[hybrid DFT (HSE06)] orthorhombic CaB4O7 (calcium tetraborate) [Pmn2_1]: calculated E_g (direct) = 8.93 eV
[DFT (r2SCAN)] orthorhombic K2O6Si2Zn [C222_1]: calculated E_g (direct) = 4.72 eV
[hybrid DFT (HSE06)] orthorhombic Rb3VO4 (rubidium orthovanadate) [Pmmn]: calculated E_g (direct) = 5.45 eV
[hybrid DFT (HSE06)] rhombohedral Ca2Cd2O5Zn [R-3m]: calculated E_g (direct) = 2.77 eV
[hybrid DFT (HSE06)] monoclinic GeO4Sn [P2/c]: calculated E_g (direct) = 3.53 eV
[hybrid DFT (HSE06)] K2AgSbCl6 [P21/c]: calculated E_g (direct) = 3.37 eV
[hybrid DFT (HSE06)] cubic O8Th3Zr [Pm-3m]: calculated E_g (direct) = 5.21 eV
[DFT (r2SCAN)] PbBrF [P4/nmm]: calculated E_g (direct) = 2.97 eV
[hybrid DFT (HSE06)] RhSbF8 [P-1]: calculated E_g (direct) = 3.49 eV
[hybrid DFT (HSE06)] wurtzite copper iodide: calculated E_g (direct) = 2.71 eV, calculated E_g (with SOC) = 2.48 eV; vs experimental value: CuI (F-43m): band gap = 3.0 eV, band gap = 2.95 eV (298 K)
[hybrid DFT (HSE06)] orthorhombic GeLi5O6Rb3 [Cccm]: calculated E_g (direct) = 4.38 eV
[hybrid DFT (HSE06)] KCu3S2 [P-3m1]: calculated E_g (direct) = 2.63 eV; vs experimental value: KCu3S2 (C2/m): band gap = 1.46 eV (powder, UV-vis absorption)
[hybrid DFT (HSE06)] rhombohedral InS2Y [R-3m]: calculated E_g (direct) = 2.62 eV
[hybrid DFT (HSE06)] orthorhombic Ba3P4 [Fdd2]: calculated E_g (direct) = 1.09 eV
[hybrid DFT (HSE06)] cubic Li3NaO2 [Pn-3m]: calculated E_g (direct) = 5.39 eV
[hybrid DFT (HSE06)] cubic Cs2F6RbY [Fm-3m]: calculated E_g (direct) = 8.44 eV
[hybrid DFT (HSE06)] orthorhombic Na2NiO2 [Cmc2_1]: calculated E_g (direct) = 3.98 eV
[DFT (r2SCAN)] hexagonal BrNa3O4W [P6_3mc]: calculated E_g (direct) = 5.19 eV
[hybrid DFT (HSE06)] trigonal Na2PdCl6 (sodium hexachloropalladate(IV)) [P-31m]: calculated E_g (direct) = 3.03 eV
[hybrid DFT (HSE06)] CrVO4-type aluminium phosphate: calculated E_g (direct) = 7.37 eV
[hybrid DFT (HSE06)] triclinic HInO5Se [P-1]: calculated E_g (direct) = 4.70 eV
[PBE0] RbBeVO4 [F-43m]: calculated E_g (direct) = 6.04 eV, volumetric mass density = 3.12 g/cm3
[hybrid DFT (HSE06)] triclinic K4GeO4 (potassium orthogermanate) [P-1]: calculated E_g (direct) = 4.60 eV
[hybrid DFT (HSE06)] monoclinic BaH5Na2Rb [C2]: calculated E_g (direct) = 4.38 eV